Ba2TiZrO6 [P4/mmm] by SevenNet-l3i5 (machine-learned potential) => atomic volume 14.3 Å³ per atom
NiPtFe2 [No. 160] by PBEsol => atomic volume 12.4 Å³ per atom
Cd2Ta3Sc3 [No. 115], -1% biaxial strain in the (100) plane by PET-OMat-S (machine-learned potential) => atomic volume 20.1 Å³ per atom
spinel zinc thiochromite by PBE => atomic volume 18.0 Å³ per atom; vs lab value: volume = 17.72 Å³/atom (diffraction)
Ga6P3As2Sb [P3m1] by PBEsol => atomic volume 22.3 Å³ per atom
ordered W0.75Mo0.25Si2 [No. 12] by optB88-vdW => atomic volume 13.8 Å³ per atom
beta-silver bismuth selenide by PBEsol => atomic volume 24.4 Å³ per atom; vs lab value: volume = 24.77 Å³/atom (diffraction)
CsCuH2O2 [C2] by MACE-MPA-0+D3(BJ) (machine-learned potential) => atomic volume 18.2 Å³ per atom